Simulation summary

* FeAsSe [Pmn21]: DFT (r2SCAN) volume 16.3 Å3/atom
* Pb2MnF6 [Cmce]: r²SCAN+U volume 14.2 Å3/atom
* KAlGeO4 [P63]: DFT (r2SCAN) volume 15.3 Å3/atom
* AgAsS2 [Cc]: DFT (r2SCAN) volume 21.3 Å3/atom [experiment: AgAsS2 (R-3): volume 21.44 Å³/atom (diffraction)]
* La2O2Cl [P4/nmm]: r²SCAN+rVV10 volume 22.2 Å3/atom
* Rb2AgGaBr6 [Fm-3m]: HSEsol volume 29.9 Å3/atom
* InIrS3 [Pna21]: DFT (r2SCAN) volume 18.3 Å3/atom
* PdTl2 [I4/mcm]: DFT (r2SCAN) volume 22.5 Å3/atom [experiment: volume 21.58 Å³/atom (diffraction)]
* NaCaP [P-62m]: DFT-PBE volume 22.9 Å3/atom
* Ca2Fe7Ge5 [I4/mmm]: DFT-PBEsol volume 14.6 Å3/atom
* ordered Sc0.5In0.5N [Pna21]: DFT (r2SCAN) volume 14.9 Å3/atom
* LiNi3NbO6 [C2]: r²SCAN+U volume 9.9 Å3/atom
* Ni7Sn8 [P2/m]: DFT (r2SCAN) volume 17.0 Å3/atom
* Sc2Mn3Ge [Ama2]: DFT (r2SCAN) volume 16.8 Å3/atom
* Pd2AuAl [P4/mmm]: DFT (r2SCAN) volume 15.1 Å3/atom
* Nb7N12 [P-6]: DFT (r2SCAN) volume 9.6 Å3/atom
* Mn4CBr4 [I-4]: r²SCAN+rVV10 volume 24.0 Å3/atom
* Co3NiH2 [P-3m1]: r²SCAN+rVV10 volume 7.7 Å3/atom
* CaRu2B2 [Fddd]: DFT (r2SCAN) volume 14.5 Å3/atom
* LaIrGe3 [I4mm]: DFT (r2SCAN) volume 20.0 Å3/atom
* PtSnTe [P213]: DFT (r2SCAN) volume 23.4 Å3/atom
* LiCu5Si2 [R-3m]: DFT (r2SCAN) volume 11.6 Å3/atom
* K2Zr(BO3)2 [R-3m]: hybrid DFT (HSE06) volume 13.1 Å3/atom [experiment: volume 12.83 Å³/atom (diffraction)]
* LiSc4Si3 [P-31m]: DFT-PBE volume 19.1 Å3/atom
* YFe2H6 [F-43m]: DFT (r2SCAN) volume 7.9 Å3/atom
* Lu2Pt2Pb [P4/mbm]: DFT-PBE volume 21.9 Å3/atom
* Ra5O(O2)F6 [Cm]: r²SCAN+rVV10 volume 20.7 Å3/atom
* CsCdSb [P4/nmm]: r²SCAN+rVV10 volume 35.8 Å3/atom
* Zr2Mn3Co3Ir2 [R3m]: DFT (r2SCAN) volume 14.6 Å3/atom
* La2LuGe2 [P4/mbm]: DFT (r2SCAN) volume 27.0 Å3/atom
* Ca4CoO5 [R-3m]: DFT (r2SCAN) volume 12.8 Å3/atom
* double perovskite La2FeIrO6: DFT (r2SCAN) volume 12.4 Å3/atom